When BaSnF6 [Fm-3m] (-0.8% biaxial strain in the (001) plane) is calculated with HSE06, the volume is 23.4 A^3/atom.

We ran r2SCAN+D3(BJ) on beta-white elemental phosphorus (at 0.5 GPa) and found that its volume is 24.7 A^3/atom. When P (P-1) at ambient pressure is measured, the volume is 26.47 Å³/atom (158 K, diffraction).

We ran HSE03 on ScCo2Hf [Fm-3m] and found that its volume is 16.3 A^3/atom.

When V3Li [Cmmm] is calculated with HSE12s, the volume is 13.7 A^3/atom.

When La2Zn2Al4SiGe [Amm2] is calculated with r2SCAN+SOC, the volume is 19.6 A^3/atom.

When NaGaH4 (sodium tetrahydridogallate) [Cmcm] is calculated with PET-MAD-S 1.6+D3(BJ) (machine-learned potential), the volume is 12.7 A^3/atom. Measurements on NaGaH4 (Cmcm) find a volume of 13.32 Å³/atom (diffraction).

We ran Stillinger-Weber (force field) on Zn3HgS2Se2 [C2] and found that its volume is 22.6 A^3/atom.

We ran HSE06 on In2GaAlN4 [P3m1] and found that its volume is 13.1 A^3/atom.

When Sr2GaO4 [I4/mmm] is calculated with HSE06, the volume is 13.6 A^3/atom.

When Ge4RuP4 [P1] is calculated with HSE06, the volume is 18.0 A^3/atom.

When Ir2RhAl3 [Cmmm] (+2% biaxial strain in the (001) plane) is calculated with SCAN+rVV10, the volume is 13.3 A^3/atom.

When Mo2Ag2Cu [I4mm] (+2.4% uniaxial strain along [001]) is calculated with r2SCAN, the volume is 15.4 A^3/atom.

We ran r2SCAN on Sr2PbO4-type dicadmium stannate (+1.5% uniaxial strain along [001]) and found that its volume is 12.8 A^3/atom. Measurements on unstrained Cd2SnO4 (Pbam) find a volume of 12.51 Å³/atom (diffraction).

When BeMgSn2As4 [I-42m] is calculated with r2SCAN, the volume is 24.7 A^3/atom.

We ran HSE06+D3 on N (elemental nitrogen) [P6_3/mmc] (at 0.5 GPa) (remark: doubtful: two programs disagree under rVV10) and found that its volume is 19.7 A^3/atom.

When Pb5SSe3Te [I4mm] is calculated with LDA, the volume is 28.3 A^3/atom.

When BaNi2Al2 [C2/m] is calculated with PBEsol, the volume is 19.8 A^3/atom.

When MgHg5S3Se3 [P3m1] is calculated with r2SCAN, the volume is 27.2 A^3/atom.

When cubic titanium disulphide [Fd-3m] (-2.25% biaxial strain in the (110) plane) is calculated with LDA, the volume is 17.4 A^3/atom. Measurements on unstrained TiS2 (C2/m) find a volume of 39.12 Å³/atom (diffraction).

We ran PBEsol on Ta2V3Cu [R-3m] and found that its volume is 14.3 A^3/atom.

When CsBrF2 [Pnnm] (+1.5% biaxial strain in the (010) plane) is calculated with r2SCAN, the volume is 28.3 A^3/atom.

When MnPt (platinum manganese) [Pmma] is calculated with r2SCAN, the volume is 14.8 A^3/atom. When MnPt (P4/mmm) is measured, the volume is 14.66 Å³/atom (diffraction).

When In2Al5Sb7 [R3m] is calculated with r2SCAN+D4, the volume is 30.7 A^3/atom.

When CaY2Pt2Au [I4mm] is calculated with r2SCAN, the volume is 21.9 A^3/atom.